First-principles data

When TmSb (Fm-3m) is calculated with DFT (LDA) (remark: doubtful), the density of states within about 0.2 eV of the Fermi level is 4.729 states/eV per atom and the mean Fermi velocity is 0.743 10⁵ m/s.

When InGa4AlAs6 (P3m1, #156) is calculated with PET-OMat-S (machine-learned potential), the formation energy is -0.3 eV/atom.

When L10 CuNi (P4/mmm, #123) (ε_[100] = +3%, uniaxial) is calculated with DFT-PBEsol, the lowest optical phonon at the zone centre (negative if imaginary) is 206.8 cm⁻¹.

When CoPt3Ge4 (Pm) is calculated with MACE-MPA-0 (machine-learned potential), the volume is 16 Å³/atom.

We ran WC on NiTiF6 (Fm-3m) (on the lattice of NiZrF6) and found that its largest spin moment on one atom is 1.749 μB.

We ran DFT-PBE on InAlPAs (Pmm2) (-1.5% biaxial strain in the (001) plane) and found that its longest distance from As to its first shell of neighbours is 2.620 Å and its strain normal to the (001) plane is 1.524 %.

When Cu2InAlO4 (P-3m1, #164) is calculated with DFT-PBE, the bulk modulus is 138 GPa.

Experimentally, LiAsSe2 (Cc) has a band gap of 1.11 eV (powder). When LiAsSe2 (C2/m) (started as P-1) is calculated with DFT-HSE06, the calculated smallest direct gap is 0.286 eV.

We ran PET-OMat-S (machine-learned potential) on CdGeN2 (R3m, #160) (under an applied pressure of 12 GPa) and found that its volume is 13 Å³/atom.

When KLaTi2O6 (P4/mmm, #123) (sheared by +3.6% between the [100] and [001] axes) is calculated with PBE0, the calculated band gap is 4.1 eV.

When Cd4SnSiO8 (I-4, #82) is calculated with HSEsol, the calculated smallest direct gap is 2.439 eV.

When YZrPt4 (F-43m) is calculated with PET-OMat-S (machine-learned potential), the lowest optical phonon at the zone centre (negative if imaginary) is -46.12 cm⁻¹.

We ran SCAN on a sheet of InSb3Te6 (remark: doubtful) and found that its ionization potential is 5.1 eV.

When CuPt-ordered InAs0.5Sb0.5 is calculated with DFT-PBE (remark: without LO-TO splitting), the highest zone-center phonon is 193 cm-1.

Measurements on NiSi (Pnma) find a formation enthalpy of -89.6 kJ/mol (298 K). We ran DFT-r2SCAN on B20 NiSi (P213) and found that its formation energy is -0.4 eV/atom.

We ran DFT-PBEsol on HfZr2Ti2N5 (R-3m) (+2% uniaxial strain along [0001]) and found that its volume is 11 Å³/atom.

In experiments on Al0.25Ga0.75N (alloy, P63mc), the band gap is 3.95 eV (film, 106 nm, 300 K, spectroscopic ellipsometry). We ran GW (G0W0@PBE) on ordered Al0.25Ga0.75N (P-43m, #215) and found that its calculated smallest direct gap is 3.446 eV.

We ran PBE+D3 on In3Ga4AlAs8 (Pm) (on the lattice of In3Ga4AlP8) and found that its electron effective mass is 0.05 m_e.

When Fe5Co2PdNi2 (P4/mmm, #123) (under an applied pressure of 6 GPa) is calculated with DFT-PBE, the lattice constant a is 2.949 Å, the lattice constant c is 13.47 Å, the density is 8.799 g/cm³, the mean distance to the nearest neighbour is 2.460 Å, the shortest distance from Pd to its first shell of neighbours is 2.618 Å and the longest distance from Pd to its first shell of neighbours is 2.949 Å.

When NbSe2F (Amm2, #38) is calculated with DFT-PBE, the volume is 28 Å³/atom.

When ZrOHCl (Pmm2) is calculated with SCAN, the calculated band gap is 0.0 eV.

In experiments on GaAs (F-43m), the volume is 22.59 Å³/atom (diffraction). When zinc-blende GaAs (F-43m, #216) is calculated with MS2, the volume is 23 Å³/atom.

We ran DFT-r2SCAN on Na2O (Pnma, #62) and found that its energy relative to the P63/mmc structure is -91.48 meV/atom.

Experimentally, SiO2 (amorphous) has an electron mass of 0.5 m_e (film, tunnelling effective mass, thermally grown thin oxide, Fowler-Nordheim tunnelling). We ran PBE+D3 on SiO2 (Cc, #9) (ε_[100] = -4.5%, uniaxial) and found that its electron effective mass is 0.76 m_e.